Experimentally, Ga0.5In0.5As (alloy, F-43m) has a band gap of 0.72 eV (polycrystal, 300 K, direct, n = 5e16 to 2.5e18 cm-3, photoconductivity). With hybrid DFT (HSE06), we obtain for trigonal indium gallium arsenide InGaAs$_{2}$ (P3m1) a calculated width of the largest electronic gap close to E$_{F}$ of 0.563 eV and a calculated electronic gap between occupied and empty levels of 0.563 eV.
Calculations on a two-dimensional structure of rhombohedral Sb$_{2}$Te$_{3}$ (antimony(III) telluride) (R$\bar{3}$m) (2 layers) with HSE06+D3(BJ) yield a calculated direct gap E$_{g}$,dir of 0.626 eV.
With DFT (PBEsol), we obtain for the rhombohedral Lu-Ir-Cu-Zn compound Lu$_{4}$IrCuZn$_{2}$ (10$\bar{1}$0) surface (R$\bar{3}$m) (4.1 Å film) a density of states within about 0.2 eV of the Fermi energy of 0.840 states/eV per atom.
Calculations on a sheet of CoNiBr4 (C2/m) (2 layers) with DFT (LDA) yield a work function of 5.51 eV.
With DFT (r2SCAN), we obtain for the tetragonal scandium indium nitride Sc$_{4}$InN$_{5}$ (110) surface (I4/mmm) (4.5 Å film) a specific surface energy of 1.23 J m⁻².
With MACE-MPA-0 (machine-learned potential), we obtain for MgCd3HgTe5 (Imm2) a lowest ω$_{opt}$(Γ) (< 0 if imaginary) of 24.97 cm⁻¹.
Calculations on an I$_\text{Cl}$ center (site 3 of 3) in trigonal cesium rubidium chloride Cs$_{5}$RbCl$_{6}$ (P$\bar{3}$m1) (1 in 18) with r²SCAN+D4 (remark: doubtful: it includes the strain energy of another functional's geometry) yield an energy of substitution of 0.86 eV.
With LAK, we obtain for a Bi$_\text{Te}$ center in rhombohedral Pb$_{2}$STe (R$\bar{3}$m) (1 in 7) (remark: doubtful) a total magnetization of the cell of 0.926 μB and a largest local spin magnetic moment μ$_{spin}$ of 0.378 μB.
Calculations on Al₄GaInN₆ (Cm) with hybrid DFT (HSE06) (remark: doubtful: it includes the strain energy of another functional's geometry) yield a mixing energy relative to GaAl$_{2}$N$_{3}$ and InAl$_{2}$N$_{3}$ in the Cmc21 structure of 12.81 meV/atom.
With PET-MAD-S 1.6+D3(BJ) (machine-learned potential), we obtain for monoclinic Bi$_{2}$Sb$_{2}$Se$_{3}$Te$_{3}$ (Cm) an atomic volume of 30.8 Å³ per atom.
With HSE06@PBE, we obtain for C substituting for N (site 4 of 8) in SiGe5N8 (Pm) (1 in 16) (remark: doubtful) a calculated width of the largest electronic gap close to E$_{F}$ of 1.984 eV.
With DFT (PBE), we obtain for cubic Mn-Co compound MnCo$_{3}$ (Pm$\bar{3}$m) (remark: doubtful) a spin polarization near the Fermi level of 39.76 %.
With DFT (PBE), we obtain for a neutral Te-on-Se antisite (next to 1 Hf and 2 Pt) in a sheet of HfPtSe2Te2 (36-atom cell) a density of states within about 0.4 eV of the Fermi energy of 0.241 states/eV per atom.
With PBE0@PBE, we obtain for the orthorhombic gallium aluminum arsenide GaAlAs$_{2}$ (010) surface (Pmc2$_{1}$) (6.9 Å film) a calculated bandgap of 2.73 eV.
With PBE+D3(BJ), we obtain for monoclinic NbSe$_{2}$Br$_{2}$ (C2/m) an average Se nearest-neighbor distance of 2.301 Å.
With DFT (LDA), we obtain for a neutral Al-on-P antisite in AlPO4 (I-4) (under -1.5% of biaxial strain in the (001) plane, 48-atom cell) a total magnetization of the cell of 2 μB and a largest local spin magnetic moment μ$_{spin}$ of 0.502 μB.
With DFT (PBEsol), we obtain for a (001) slab of monoclinic MoP$_{4}$ (molybdenum tetraphosphide) (C2/c) (8.1 Å film) a specific surface energy of 1.19 J m⁻².
Calculations on monoclinic lithium vanadium molybdenum oxide Li$_{2}$VMoO$_{4}$ (C2/m) with DFT (PBEsol) yield an atomic volume of 8.5 Å³ per atom.
Calculations on the trigonal PbGeSi$_{4}$ (11$\bar{2}$0) surface (P3m1) (8.1 Å film) with DFT (PBE) yield a specific surface energy of 0.84 J m⁻².
With DFT (PBE), we obtain for a neutral V$_\text{Ti}$ center in trigonal hafnium titanium carbide HfTi$_{2}$C$_{3}$ (P$\bar{3}$m1) (24-atom cell) a density of states within about 0.4 eV of the Fermi energy of 0.294 states/eV per atom.
Calculations on monoclinic W$_{2}$Mo$_{2}$S$_{7}$Se (Pm) with PBE+D3(BJ) yield an atomic volume of 17.6 Å³ per atom.
Calculations on AlInGa₂S₆ (R3) with HSEsol (remark: doubtful) yield a calculated width of the largest electronic gap close to E$_{F}$ of 2.244 eV and a calculated electronic gap between occupied and empty levels of 2.244 eV.
With GFN1-xTB (tight binding), we obtain for a C$_\text{N}$ center (site 2 of 2) in trigonal B$_{3}$N$_{2}$P (P3m1) (1 in 8) a density of states within about 0.4 eV of the Fermi energy of 0.047 states/eV per atom.
With DFT (PBE), we obtain for C substituting for N in HfWN2 (P-6m2) (1 in 18) a unit cell dimension a of 2.969 Å, a lattice constant c of 5.744 Å, a doped-site bond distance d$_{avg}$, averaged over the 7 nearest neighbours of 2.282 Å and a lattice volume change on a per-atom basis of 0.110 %.
Calculations on a Ge$_\text{Si}$ center in tetragonal calcium palladium silicide CaPd$_{2}$Si$_{2}$ (I4/mmm) (1 in 10) with DFT (r2SCAN) yield a density of states within about 0.4 eV of the Fermi energy of 0.486 states/eV per atom.
Experiment gives PbSe (Fm-3m) a volume of 28.71 Å³/atom (diffraction). With SevenNet-l3i5 (machine-learned potential), we obtain for rock-salt PbSe (Fm-3m) an atomic volume of 30.1 Å³ per atom.
With DFT (PBEsol), we obtain for an In$_\text{Cd}$ center (next to 3 Se and 1 Te) in trigonal Cd$_{3}$Hg$_{3}$Se$_{2}$Te$_{4}$ (P3m1) (1 in 9) a unit cell dimension a of 4.526 Å, a lattice constant c of 22.02 Å, a doped-site bond distance d$_{avg}$, averaged over the 4 nearest neighbours of 2.786 Å and a lattice volume change on a per-atom basis of 0.818 %.
Calculations on β-strontium disilicide (I4$_{1}$/amd) with DFT (r2SCAN) yield a density of states within about 0.4 eV of the Fermi energy of 0.285 states/eV per atom.
Calculations on the trigonal InGaAsSb (11$\bar{2}$0) surface (P3m1) (8.7 Å film) with DFT (PBE) yield a CBM depth below vacuum of 3.96 eV.
Calculations on a Cr$_\text{Si}$ center in sillimanite (Al$_{2}$SiO$_{5}$) (Pnma) (1 in 4) with DFT (r2SCAN) yield a total magnetization of the cell of 1.999 μB and a largest local spin magnetic moment μ$_{spin}$ of 1.837 μB.
Calculations on tetragonal BiSi$_{2}$NbO$_{8}$ (I$\bar{4}$m2) with SevenNet-0 (machine-learned potential) yield an elastic tensor component C$_{44}$ of 36.12 GPa, a ν$_{VRH}$ of 0.367, a longitudinal sound speed in the polycrystalline material of 6.733 km/s, a polycrystalline shear wave velocity of 3.090 km/s and a θ$_{D}$^el of 453.4 K.
Calculations on monoclinic Ti$_{2}$GeSi$_{3}$ (C2) with MACE-MPA-0 (machine-learned potential) yield an atomic volume of 14.5 Å³ per atom.